r2SCAN meta-GGA run on periclase (MgO) finished: longitudinal wave velocity vl = 9.82 km/s, vT = 6.13 km/s, θD = 953 K; vs expt.: longitudinal speed of sound 9.709 km/s (rock salt, 293 K, Hill average of single-crystal constants, resonance), transverse speed of sound 6.04 km/s (rock salt, polycrystal), Debye temperature 946 K (calorimetric, low-temperature limit)
PET-MAD, Reuss's bound at 300 K, on a structure that the potential relaxed and DFT didn't run on zinc-blende GaAs finished: B0 = 61 GPa; vs expt.: bulk modulus 75.3 GPa (298 K, adiabatic)
r2SCAN+U with independent particles and HSE06's gap run on ilmenite NiTiO3 (space group R-3), on the r2SCAN+U structure finished: ε∞ = 5.04
PBE0 run on rock-salt PbTe (space group Fm-3m, cubic) finished: lattice parameter a = 6.515 angstrom; vs expt.: a = 6.45 Å (single crystal, single-crystal X-ray diffraction)